DFT results

Compound, Space group, Case, Theory, Result, observed
24R-SiC, -, -, diffusion Monte Carlo on cohesion (with LDA's fixed nodes), cohesive energy E_coh from diffusion quantum Monte Carlo 6.50 eV per atom, "SiC (zincblende, F-43m): cohesive energy 6.15 eV per atom"
MnInO3, #194, -, r²SCAN, volume 12 Å³ per atom, -
Mg2Te3O8, #15, -, r²SCAN, crystallographic density D_x 4.89 g cm⁻³; energy above the convex hull of competing phases -27 meV/atom; atomisation energy per atom 4.28 eV per atom, -
RbZn4P3, #123, -, LAK, volume 21 Å³ per atom, "volume 20.74 Å³/atom (200 K, diffraction)"
Ag2HgSiTeS3, Cm, -, r2SCAN+rVV10, crystallographic density D_x 5.84 g cm⁻³; energy above the convex hull of competing phases 68 meV/atom; atomisation energy per atom 3.27 eV per atom, -
Ba2OBr2, Ibam, (100) surface, r²SCAN, surface energy per unit area 0.3 J m-2, -
CdZnTe2, #115, -, r2SCAN+rVV10, magnetization M 0.0 μB/atom, -
Ti8O13, #12, -, HSE06, theoretical band gap 0.0 eV, -